Computed values

compound & symmetry & system & measured & theory & remark & V/N [Å^3/atom] \\
\hline
Sn2GeSeTe2 & No. 156 & -1% biaxial strain parallel to (0001) & - & r2SCAN & - & 29 \\
post-perovskite CaPtO3 & - & - & volume 11.40 Å³/atom (diffraction) & PBEsol & - & 11 \\
NaCl-type indium phosphide & - & - & InP (F-43m): volume 25.41 Å³/atom (diffraction) & GFN1-xTB (tight binding) & - & 20 \\
Mn2CrSi & No. 139 & - & - & r2SCAN & doubtful: it relaxed to a cell whose proportions differ from the given one's by over 8% & 12 \\
Cd4STe3 & P3m1 & - & - & r2SCAN & - & 33 \\
C3H5I5NNb & No. 33 & - & - & HSE06+D3(BJ) & - & 23 \\
Ag3VSSe3 & No. 160 & - & - & optB88-vdW & - & 29 \\
AgZn2AlTe4 & No. 121 & - & - & MACE-MPA-0 (machine-learned potential) & - & 31 \\
lanthanum gallate & No. 221 & - & LaGaO3 (Pnma): volume 11.74 Å³/atom (diffraction) & rSCAN & - & 12 \\
C2H4S2 & Pna21 & - & - & HSE06+D3 & - & 15 \\
AuCuBr6 & No. 148 & -3% biaxial strain parallel to (0001) & - & PET-OMat-S (machine-learned potential) & - & 28 \\
MoWIr4Cd2 & No. 123 & - & - & r2SCAN & - & 16 \\
W5MoN6 & No. 156 & -1% biaxial strain parallel to (0001) & - & r2SCAN & - & 12 \\
NbPdNO & P4/nmm & - & - & PBEsol & - & 11 \\
Pb3HgSe4 & No. 123 & - & - & GFN1-xTB (tight binding) & - & 25 \\
Hg3ZnSe2Te2 & No. 25 & - & - & PBEsol & - & 30 \\